Simulation summary

When cubic CaGa$_{5}$ (#216) (under 2 GPa pressure) is calculated with WC, the calculated VBM–CBM gap is 0.0 eV.
When orthorhombic Ga$_{2}$SiO$_{5}$ (#62) (-3% equibiaxial strain in (010)) is calculated with HSE06@PBE, the calculated lowest direct bandgap is 5.292 eV.
When ZnPb3O4 (P4mm) is calculated with LDA, the m$_{h}$* (harmonic average over directions) is 2.051 m_e.
When diamond-cubic Ge is calculated with PBE, the isotropic shear modulus μ (Hill approximation) is 44.20 GPa, the VRH Young's modulus is 106.5 GPa, the C11 is 104.5 GPa, the C12 is 37.84 GPa, the C44 is 53.39 GPa and the Poisson's ratio (Voigt–Reuss–Hill average) is 0.204. Measurements on Ge (Fd-3m) find a shear modulus of 54.5 GPa (isotropic aggregate from single-crystal elastic constants), a Young's modulus of 129 GPa, a C11 of 124 GPa (diamond, 298 K, ultrasound), a C12 of 48 GPa (cubic, single crystal, 298 K), a C44 of 66.799 GPa (diamond, single crystal, 298 K) and a Poisson's ratio of 0.207 (isotropic average of measured elastic constants).
We ran vdW-DF-cx on ZrVSiGe (Pmm2) (-1.2% biaxial strain in the (001) plane) and found that its average DOS within approximately ±0.2 eV of the Fermi level is 0.864 states/eV per atom, its E$_{strained}$ − E$_{unstrained}$ is 3.411 meV atom⁻¹ and its average of the two in-plane principal stresses (tension taken as positive) is -2.697 GPa.
We ran PBEsol on rock-salt ZrN (Fm-3m) and found that its a-axis lattice constant is 4.554 Å, its calculated density is 7.399 g/cc, its average distance from each atom to its closest neighbor is 2.277 Å, its shortest N–neighbor distance in the first coordination shell is 2.277 Å and its maximum distance from N to its first-shell neighbors is 2.277 Å. Measurements on ZrN (Fm-3m) find a = 4.56 Å (NaCl type) and a density of 7.32 g/cm³ (fcc).
We ran PBEsol on monoclinic NaLiY$_{2}$Se$_{4}$ (#8) and found that its calculated lowest direct bandgap is 1.402 eV.
When tetragonal SnSi$_{2}$Ge$_{3}$ (#119) (+3.6% [100]/[001] shear strain) is calculated with MACE-MPA-0 (machine-learned potential), the E$_{strained}$ − E$_{unstrained}$ is 3.272 meV atom⁻¹ and the shearing stress (τ) is 1.224 GPa.
We ran SevenNet-l3i5 (machine-learned potential) on Pb2ZrNbO6 (P4/mmm) (-1.5% uniaxial strain along [110]) and found that its E$_{strained}$ − E$_{unstrained}$ is 1.384 meV atom⁻¹ and its uniaxial tensile stress (negative in compression) is -2.037 GPa.
We ran PBE on monoclinic Ge$_{3}$Si$_{3}$N$_{8}$ (#9) (+2% equibiaxial strain in (010)) and found that its average volume per atom is 12 Å³ per atom.
When cubic PtNiSi (#216) (-1.5% equibiaxial strain in (110)) is calculated with PBE, the average DOS within approximately ±0.2 eV of the Fermi level is 0.487 states/eV per atom and the mean Fermi speed is 5.774 10⁵ m/s.
We ran MACE-MPA-0 (machine-learned potential) on rock-salt RbH (Fm-3m) (-3% biaxial strain in the (001) plane) and found that its E$_{strained}$ − E$_{unstrained}$ is 6.834 meV atom⁻¹ and its average of the two in-plane principal stresses (tension taken as positive) is -1.492 GPa.
We ran PBE on orthorhombic Ba$_{2}$SI$_{2}$ (#72) (-3% uniaxial deformation along [010]) and found that its a-axis lattice constant is 8.853 Å, its cell parameter along the b axis is 13.09 Å, its unit-cell edge length c is 7.939 Å, its calculated density is 4.048 g/cc, its average distance from each atom to its closest neighbor is 3.188 Å and its shortest Ba–neighbor distance in the first coordination shell is 2.996 Å.
We ran PET-OMat-S (machine-learned potential) on monoclinic GeSi$_{2}$ (#8) (+0.8% uniaxial deformation along [010]) and found that its E$_{strained}$ − E$_{unstrained}$ is 0.544 meV atom⁻¹ and its uniaxial tensile stress (negative in compression) is 0.940 GPa.
We ran PBE0@PBE on rock-salt ZnO (ε = +2% along [110], all other strain components zero) and found that its calculated lowest direct bandgap is 4.184 eV. Experimentally, unstrained ZnO (wurtzite, P63mc) has a band gap of 3.37 eV.
We ran PBE+U on orthorhombic CaNdMn$_{2}$O$_{6}$ (#31) and found that its a-axis lattice constant is 7.653 Å, its cell parameter along the b axis is 5.537 Å and its unit-cell edge length c is 5.436 Å.
We ran PBEsol on BaSrHf2O6 (P4/mmm) (uniaxial [001] strain of +1.2%) and found that its a-axis lattice constant is 4.116 Å, its unit-cell edge length c is 8.348 Å, its calculated density is 7.959 g/cc, its average distance from each atom to its closest neighbor is 2.232 Å, its shortest Hf–neighbor distance in the first coordination shell is 2.057 Å and its maximum distance from Hf to its first-shell neighbors is 2.117 Å.
When hexagonal Sc$_{2}$GaAlO$_{6}$ (#187) (+0.75% equibiaxial strain in (10$\bar{1}$0)) is calculated with PBEsol, the average volume per atom is 11 Å³ per atom.
We ran optB88-vdW on orthorhombic ZnSiN$_{2}$ (#33) (+0.5% uniaxial deformation along [100]) and found that its m$_{h}$* (harmonic average over directions) is 1.206 m_e, its E$_{strained}$ − E$_{unstrained}$ is 0.236 meV atom⁻¹ and its uniaxial tensile stress (negative in compression) is 1.446 GPa.
We ran GFN1-xTB (tight binding) on monoclinic Ga$_{3}$AlO$_{6}$ (#8) (-0.8% uniaxial deformation along [010]) and found that its average volume per atom is 11 Å³ per atom.
We ran MACE-MPA-0 (machine-learned potential) on NaCuNb2O6 (R3) and found that its isotropic shear modulus μ (Hill approximation) is 37.83 GPa, its VRH Young's modulus is 103.3 GPa, its C11 is 200.8 GPa, its C12 is 122.5 GPa, its C13 is 82.36 GPa and its C33 is 181.8 GPa.
When tetragonal Ni$_{3}$Ag$_{3}$Sb$_{2}$ (#99) is calculated with PBEsol, the average volume per atom is 16 Å³ per atom.
When orthorhombic In$_{3}$P$_{2}$As (#31) is calculated with PBEsol, the total energy with respect to the Pmm2-ordered phase is -0.679 meV atom⁻¹.
When TiPd2Hg (Fm-3m) is calculated with MS2, the average DOS within approximately ±0.2 eV of the Fermi level is 0.725 states/eV per atom and the mean Fermi speed is 4.131 10⁵ m/s.
We ran PET-MAD-S 1.6 (machine-learned potential) on a sheet of Sc$_{2}$Te$_{3}$ (uniaxially strained by -1% along a shortest lattice vector) and found that its E$_{strained}$ − E$_{unstrained}$ is 0.658 meV atom⁻¹ and its 2D uniaxial stress σ (positive in tension) is -0.728 N/m.
When orthorhombic TaNb$_{3}$Bi$_{4}$ (#25) is calculated with PBEsol, the E$_{form}$ is 0.3 eV per atom.
We ran RPBE on antifluorite Li2Te (Fm-3m) and found that its calculated VBM–CBM gap is 3.3 eV.
We ran PBE on NbTaC2 (P4/mmm) and found that its bulk modulus B$_{0}$ is 313 GPa.
We ran r2SCAN on h-BN (P63/mmc) (-3% uniaxial strain along [11-20], other dimensions held) (remark: doubtful) and found that its m$_{h}$* (harmonic average over directions) is 0.983 m_e.
When rhombohedral In$_{6}$GaSb$_{7}$ (#160) (+0.8% equibiaxial strain in (0001)) is calculated with revPBE (remark: doubtful), the average DOS within approximately ±0.4 eV of the Fermi level is 0.045 states/eV per atom.
We ran PBE on NaLiSb2F12 (R-3m) (+0.8% biaxial strain in the (10-10) plane) and found that its calculated lowest direct bandgap is 4.733 eV.
We ran PBEsol on chalcopyrite CuBS$_{2}$ (+1.2% equibiaxial strain in (001)) (remark: without LO-TO splitting) and found that its ω$_{max}$(Γ) is 653 cm-1.